formula & symmetry & functional & result & measured \\
\hline
CeAgGe & P63mc & r²SCAN & maximum magnetic moment on an individual atom 1.02 μB; magnetization 0.00 T; lowest energy among non-FM spin configurations, referenced to FM -3 meV per magnetic atom & ordered moment = 1.6 μB (for Ce, neutron powder diffraction) \\
rhombohedral CaNiPd$_{3}$O$_{8}$ & R$\bar{3}$m & a test of r2SCAN+U's magnetic order (no splitting calculated) & mean AM spin splitting at the HSE06 level 0.000 eV & - \\
orthorhombic LaInO$_{3}$ & - & r²SCAN & volume 14.1 Å^3/atom & volume = 13.97 Å³/atom (295 K, diffraction) \\
tetragonal KAg$_{2}$PS$_{4}$ & I$\bar{4}$2m & PBE & volume 23.5 Å^3/atom & volume = 22.56 Å³/atom (diffraction) \\
tetragonal K$_{4}$NiO$_{4}$ & I$\bar{4}$ & HSE06 & calculated band gap 2.81 eV & - \\
RbCu2I2Br & Cmcm & r2SCAN+rVV10 & formation enthalpy -0.75 eV/atom & - \\
cubic Ba$_{2}$BiMnO$_{6}$ & Fm$\bar{3}$m & r2SCAN+U & volume 14.0 Å^3/atom & - \\
tetragonal W$_{2}$NiIr$_{4}$Ga & I4/mmm & r²SCAN & maximum magnetic moment on an individual atom 0.64 μB; magnetization 0.00 T; absolute spin polarisation at the Fermi level 0.0 %; lowest energy among non-FM spin configurations, referenced to FM -2 meV per magnetic atom & - \\
orthorhombic ZrPd (110) surface & Cmcm & r²SCAN & workfunction 4.24 eV & - \\
monoclinic K$_{7}$AsTe$_{2}$ & C2/m & PBE & crystallographic density D$_{x}$ 2.06 g/cm^3; cohesive energy per atom 2.11 eV/atom & - \\
trigonal NaOs$_{3}$O$_{9}$ & P$\bar{3}$m1 & r²SCAN & formation enthalpy -1.19 eV/atom & - \\
TlCo2RuO6 & P312 & r²SCAN & crystallographic density D$_{x}$ 6.11 g/cm^3; cohesive energy per atom 4.64 eV/atom & - \\
EuAsTe & Pnma & PBE & maximum magnetic moment on an individual atom 6.56 μB; magnetization 0.90 T; absolute spin polarisation at the Fermi level 80 %; lowest energy among non-FM spin configurations, referenced to FM 5 meV per magnetic atom & - \\
GeAs & P-4 & r2SCAN+D4 & calculated band gap 0.00 eV & GeAs (monoclinic layered, C2/m): band gap = 0.8 eV (single crystal, 77 K, scanning tunnelling spectroscopy) \\
monoclinic LiIn$_{2}$SbO$_{6}$ & P2$_{1}$ & r²SCAN & crystallographic density D$_{x}$ 6.35 g/cm^3; cohesive energy per atom 4.43 eV/atom & - \\
rhombohedral NiOs$_{3}$Si$_{4}$ & R3 & r²SCAN & crystallographic density D$_{x}$ 12.03 g/cm^3; energy relative to the most stable decomposition products 82 meV per atom; cohesive energy per atom 6.31 eV/atom; electronic DOS g(E$_{F}$) 0.57 per eV per atom & - \\